Simulation summary

PET-MAD-S 1.6+D3(BJ) (machine-learned potential) run on P1 S1 (C2/c, No. 15) (remark: doubtful: it relaxed to a cell whose proportions differ from the given one's by over 8%; without LO-TO splitting) finished: ω_max(Γ) = 458 cm^-1
DFT-HSE06 run on ZrRhAu2 (P4/mmm) (remark: without LO-TO splitting) finished: ω_max(Γ) = 181 cm^-1
DFT-HSE06 run on MgTiPtZn (F-43m) (remark: without LO-TO splitting) finished: ω_max(Γ) = 300 cm^-1
DFT-r2SCAN run on Sn2Pb9Si (P3m1) (remark: without LO-TO splitting) finished: ω_max(Γ) = 268 cm^-1
DFT-HSE06 run on Cd1 Cu2 Se3 Si1 Te1 (Cm, No. 8) (remark: without LO-TO splitting) finished: ω_max(Γ) = 411 cm^-1
DFT-r2SCAN run on ordered ZnS0.5Te0.5 (P3m1, No. 156), +2.4% biaxial strain in the (11-20) plane (remark: without LO-TO splitting) finished: ω_max(Γ) = 313 cm^-1
PET-OMAD-S (machine-learned potential) run on Pt3 Ti5 (Im-3m, No. 229) (remark: without LO-TO splitting) finished: ω_max(Γ) = 247 cm^-1
r2SCAN+D3(BJ) run on boron monoselenide (R-3m, No. 166), +1.6% biaxial strain in the (0001) plane (remark: without LO-TO splitting) finished: ω_max(Γ) = 1039 cm^-1
EAM (force field) run on Ti3Cu2 (I4/mmm), at 2 GPa (remark: without LO-TO splitting) finished: ω_max(Γ) = 294 cm^-1
DFT-PBEsol run on Sc2Te (P-3m1) (remark: without LO-TO splitting) finished: ω_max(Γ) = 247 cm^-1
DFT-PBEsol run on ordered Sr0.5Ca0.5S2 (P2/c, No. 13) (remark: without LO-TO splitting) finished: ω_max(Γ) = 445 cm^-1
DFT-PBEsol run on Ag1 Cu1 Zn1 (P3m1, No. 156) (remark: without LO-TO splitting) finished: ω_max(Γ) = 214 cm^-1
rVV10 run on B1 zinc monosulfide (remark: without LO-TO splitting) finished: ω_max(Γ) = 33 cm^-1; vs measured: ZnS (F-43m): highest zone-centre phonon = 277.5 cm⁻¹ (16 K, Raman scattering)
PET-OMat-S+D3(BJ) (machine-learned potential) run on Hg7 S2 Se2 Te3 (R3m, No. 160) (remark: without LO-TO splitting) finished: ω_max(Γ) = 239 cm^-1
HISS+SOC run on Bi1 Li1 Sr1 (P-6m2, No. 187) (remark: without LO-TO splitting) finished: ω_max(Γ) = 362 cm^-1
rVV10 run on Pb2Se3 (R-3m) (remark: without LO-TO splitting) finished: ω_max(Γ) = 139 cm^-1